Computed values

[rev-vdW-DF2] Hg5SeTe4 (space group I4/mmm): lowest ω_opt(Γ) (< 0 if imaginary) = 20.58 cm^-1
[HSE06@PBE] RbNaBeF₄ (space group P6₃, No. 173): calculated band-gap energy = 8.47 eV
[PBE+D3(BJ)] MoReS₂Se₂ (space group Cm, No. 8), -2.4% uniaxial strain along [010] (remark: doubtful: the cells may differ in a second way, such as a distortion that only some of them made, so their differences needn't come from the stated change): N(E) within ~0.4 eV of EF = 0.400 states/eV per atom, strain energy per atom = 7.249 meV per atom, longitudinal stress in uniaxial tension (+) or compression (−) = -4.298 GPa
[r2SCAN] Pt4Tl2Bi3Cl3, sheet: ⟨dNN⟩ = 2.650 Å, thickness between the outermost atoms = 3.687 Å, length of lattice vector a = 7.504 Å, unit-cell edge length b = 13.91 Å, average nearest-neighbor distance at the 3-coordinate Cl site = 2.601 Å
[SCAN] ScMoGa₂ (space group Pmm2, No. 25), +1% biaxial strain in the (001) plane: cell volume per atom = 17.1 A^3/atom
[PBE0@PBE] cubic barium tin oxide (space group Pm3̄m, No. 221), -1% uniaxial strain along [111]: calculated Eg^dir = 3.745 eV [expt.: unstrained BaSnO3 (Pm-3m): smallest direct gap = 3.5 eV (single crystal, onset of direct absorption, approximate, ellipsometry)]
[PBEsol] Ba₂ZrRuO₆ (space group Fm3̄m, No. 225), at 1.5 GPa: ρ_calc = 6.992 g cm⁻³, ⟨dNN⟩ = 2.169 Å, average nearest-neighbor distance at the 12-coordinate Ba site = 2.870 Å
[PBEsol] PtP₂ (platinum diphosphide) (space group Pa3̄, No. 205), on the lattice of PtAs2: calculated Eg^dir = 1.066 eV
[WC] ordered CoGe₀.₅Si₀.₅ (space group P4/mmm, No. 123): N(E) within ~0.2 eV of EF = 0.560 states/eV per atom, mean carrier speed at the Fermi energy = 3.585 10⁵ m/s, spin polarization near EF = -16.00 %, largest atomic spin magnetic moment = 0.487 μ_B
[mBJ] B2NP (space group P-6m2): harmonic mean of the directional hole effective masses = 0.149 m_0
[r2SCAN+SOC] Hf₃ZrTi₂N₆ (space group P1̄, No. 2), -1.6% biaxial strain in the (001) plane: N(E) within ~0.4 eV of EF = 0.350 states/eV per atom
[RPBE] BSb (boron antimonide), sheet: lowest ω_opt(Γ) (< 0 if imaginary) = 61.10 cm^-1
[PBEsol] spinel ZFO (space group Fd3̄m, No. 227), spins ferromagnetic: cell volume per atom = 10.3 A^3/atom [expt.: ZnFe2O4 (Fd-3m): volume = 10.74 Å³/atom (diffraction)]
[r2SCAN] Ga₃PAsSb (space group Cm, No. 8) (remark: doubtful: it includes the strain energy of another functional's geometry): E_f = -0.35 eV atom⁻¹
[MACE-MPA-0 (machine-learned potential)] Pd5CaSe (space group P4/mmm): lowest ω_opt(Γ) (< 0 if imaginary) = 77.11 cm^-1
[r2SCAN] Ni₃Cu₃Ge₂ (space group R3m, No. 160), at 3 GPa: N(E) within ~0.2 eV of EF = 0.442 states/eV per atom
[GFN1-xTB (tight binding)] ordered Ge₀.₂₅Si₀.₇₅ (space group P3m1, No. 156), +2% biaxial strain in the (10-10) plane: calculated Eg^dir = 0.619 eV
[PBEsol] LaYAl₂O₆ (space group R32, No. 155): lowest ω_opt(Γ) (< 0 if imaginary) = -87.80 cm^-1, mean clamped-ion dielectric constant = 4.508, isotropically averaged refractive index n(λ → ∞) = 2.123, Δn (ne − no) = -0.036
[optB88-vdW] TaAs (tantalum arsenide) (space group I4₁md, No. 109): K0 = 170 GPa
[MACE-MPA-0 (machine-learned potential)] ordered Al₀.₅In₀.₅N (space group R3̄m, No. 166): cell volume per atom = 10.7 A^3/atom
[rigid-ion Morse (force field)] TiO₂ (titania) (space group P3₂21, No. 154) (remark: without LO-TO splitting): top zone-centre optical mode = 951 cm^-1 [expt.: TiO2 (rutile, P42/mnm): highest zone-centre phonon = 826 cm⁻¹ (Raman)]
[PET-MAD-S 1.6 (machine-learned potential)] Zn₃SSe₂ (space group Imm2, No. 44): E_f = -0.92 eV atom⁻¹
[r2SCAN] ordered Na₀.₅Li₀.₅NbO₃ (space group R3, No. 146): calculated band-gap energy = 3.72 eV
[rVV10] rock-salt germanium monoselenide: shear modulus (VRH average) = 41.93 GPa, polycrystalline Young's modulus (Hill) = 100.9 GPa, E − E(Pnma) = 7.63 meV per atom, νH = 0.203, longitudinal wave velocity of the polycrystalline aggregate = 4.595 km/s, transverse acoustic velocity vT in polycrystalline form = 2.804 km/s
[PET-MAD-S 1.6 (machine-learned potential)] AgAuBr₂ (space group P3m1, No. 156) (remark: doubtful: it includes the strain energy of another functional's geometry): E_f = -0.24 eV atom⁻¹
[WC] BiO₂ (bismuth tetroxide) (space group P4₂/mnm, No. 136), started as rutile: N(E) within ~0.4 eV of EF = 0.361 states/eV per atom
[PBEsol] L12 MgAg3 (space group Pm-3m), +1% biaxial strain in the (001) plane: ρ_calc = 8.444 g cm⁻³, ⟨dNN⟩ = 2.882 Å, minimum first-shell distance around Mg = 2.882 Å, longest Mg–X distance (X = first-shell neighbor) = 2.913 Å, perpendicular strain ε⊥ along the (001) normal = -1.196 %
[r2SCAN] TaMo₇N₈ (space group P3m1, No. 156): cell volume per atom = 10.1 A^3/atom
[LAK] KCuCrN₂ (space group P4̄m2, No. 115), on the lattice of KCuWN2: calculated band-gap energy = 0.00 eV
[MACE-MPA-0 (machine-learned potential)] MgCdZn2O4 (space group P3m1), P3m1 order with 30% unlike pairs: E_f = -1.73 eV atom⁻¹
[PBE] MoW4 (space group C2/m): cell volume per atom = 16.1 A^3/atom
[r2SCAN] SnPbSi (space group P3m1, No. 156): N(E) within ~0.4 eV of EF = 0.248 states/eV per atom